Computed values

- TiMnCo₄Sn₂ (#129), 2:2 superlattice: DFT (PBEsol) density 9.043 g/cm³, mean distance to the nearest neighbour 2.570 Å, lattice constant a 4.217 Å, lattice constant c 11.89 Å, mean distance from Mn to its 8 nearest neighbours 2.576 Å, mean distance from Ti to its 8 nearest neighbours 2.584 Å
- Pd2B (I4/mcm): r2SCAN meta-GGA density 10.55 g/cm³, mean distance to the nearest neighbour 2.327 Å, lattice constant a 5.386 Å, lattice constant c 4.854 Å, mean distance from Pd to its 15 nearest neighbours 2.727 Å [measured: Pd2B (anti-CaCl2 type, Pnnm): density = 9.93 g/cm³ (calculated from lattice constants, X-ray)]
- ordered Hf₀.₅Zr₀.₅CuSn₂ (#99): optB88-vdW density of states within about 0.4 eV of the Fermi level 0.433 states/eV per atom
- Sc₃C (#166): PET-OMat-S (machine-learned potential) bulk modulus 65 GPa
- LuHfMnNi2 (Pmmn), 2 + 2 superlattice: N12 (remark: doubtful: it relaxed to a cell whose proportions differ from the given one's by over 8%) formation energy -0.26 eV/atom
- CrCu₃ (#221): DFT (PBEsol) (remark: not the ground state) volume 12.2 Å³/atom
- ordered CuCNSe₀.₅S₀.₅ (#6), 1:1 superlattice: PET-OMAD-S (machine-learned potential) volume 17.8 Å³/atom
- LaIr₂AsSi (#107): WC volume 17.8 Å³/atom
- MgZr₂In (#123): HISS calculated band gap 0.00 eV
- TiGe (#62): MACE-MPA-0 (machine-learned potential) formation energy -0.59 eV/atom
- Nb₅RuSiGe (#115), 2:2 superlattice: r2SCAN meta-GGA calculated band gap 0.00 eV
- Cs2MoI3Br3 (P-3m1), 2 + 2 superlattice: r2SCAN meta-GGA density of states within about 0.4 eV of the Fermi level 0.483 states/eV per atom, spin polarisation near the Fermi level 76.34 %, largest spin moment on one atom 1.895 μB
- Ni3GaTe2, sheet, two layers, turned 180°, Te over Ga: DFT-LDA work function 4.51 eV
- ZrHfSi2 (Pmn21): PET-MAD-S 1.6 (machine-learned potential) volume 17.3 Å³/atom
- ScCu₄Sn (#216): r2SCAN meta-GGA density of states within about 0.4 eV of the Fermi level 0.573 states/eV per atom
- LuScMn₂Ru₂Si₂Ge₂ (#21), 1:1 superlattice: optPBE-vdW density of states within about 0.4 eV of the Fermi level 0.506 states/eV per atom, spin polarisation near the Fermi level -3.95 %, largest spin moment on one atom 2.637 μB
- ZnGa₂S₄ (zinc thiogallate) (#111): r2SCAN meta-GGA electron effective mass 0.23 m_e
- ordered Ba₀.₅Ca₀.₅Ag₂ (#47), 1:1 superlattice: SevenNet-0 (machine-learned potential) bulk modulus 40 GPa
- Sb₃TeS (#10), 1:1 superlattice: HSE06 hybrid DFT calculated band gap 0.00 eV
- Al₂Ga₂N₂PAs (#38), 1:1 superlattice: DFT (PBEsol) volume 15.5 Å³/atom
- SrCo₂Ga₂ (#70): r²SCAN+rVV10 volume 17.9 Å³/atom
- MgSnSi₂O₆, atomically thin sheet: r²SCAN+D3(BJ) calculated smallest direct gap 4.453 eV
- NpAl2 (P6/mmm): r²SCAN-L density of states within about 0.4 eV of the Fermi level 1.146 states/eV per atom, spin polarisation near the Fermi level 29.27 %, largest spin moment on one atom 3.656 μB [measured: NpAl2 (Fd-3m): ordered moment = 1.5 μB (polycrystal, for Np, neutron diffraction)]
- Fe₃Ni (#12): LAK density of states within about 0.4 eV of the Fermi level 0.723 states/eV per atom, spin polarisation near the Fermi level -68.42 %, largest spin moment on one atom 2.832 μB